Simulation summary

Q: What does PBEsol give for In2Cu3SnSb3 in Cm, monoclinic (+3% uniaxial strain along [010], other dimensions held)?
A: The axial stress under uniaxial loading (tensile positive) is 2.534 GPa.

Q: What does HSE06 give for Nb4W2CoPt in R-3m, rhombohedral?
A: The net magnetization is 0.10 Bohr magnetons per atom.

Q: What does HSE06+D3 give for C8H7BrO2 in P-1, triclinic (remark: doubtful)?
A: The hole effective mass mh* harmonically averaged over directions is 3.613 m_0.

Task: estimate the r2SCAN result for PtFe in R-3m, rhombohedral.
Answer: bulk elastic modulus 217 GPa
In the lab, PtFe (L1_0 tetragonal, P4/mmm) shows a bulk modulus of 231 GPa (300 K, high-pressure synchrotron powder XRD).

Q: What does r2SCAN give for Cu6TiWSe8 in F-43m, cubic?
A: The formation energy per atom is -0.50 eV/atom.

Q: What does rev-vdW-DF2 give for HfSTe in R-3m, rhombohedral (at 2 GPa)?
A: The volume per atom is 24.8 Å³/atom.

Q: What does r2SCAN give for Pd2Sn3 in P63/mmc (-3% biaxial strain in the (10-10) plane)?
A: The volume per atom is 21.0 Å³/atom.

Q: What does PBEsol give for GeSc2S2Te2 in Pmm2, orthorhombic?
A: The formation energy per atom is -1.03 eV/atom.

Task: estimate the HSE06 result for Sr2Y2O4IBr in P4mm, tetragonal.
Answer: a 4.074 Å, c-axis lattice parameter 26.71 Å, calculated density 4.673 g/cm³ and avg. NN distance rNN 2.518 Å

Q: What does HISS give for Y3Lu3Al2N in Fmm2, orthorhombic?
A: The density of states within about 0.2 eV of the Fermi energy is 0.692 states/eV per atom.

Q: What does rVV10 give for C7H7BrN2O in P-1, triclinic?
A: The volume per atom is 10.5 Å³/atom.
In the lab, it shows a volume of 10.96 Å³/atom (295 K, diffraction).

Q: What does vdW-DF2 give for CuBi in Pmma, orthorhombic?
A: The density of states within about 0.2 eV of the Fermi energy is 0.348 states/eV per atom.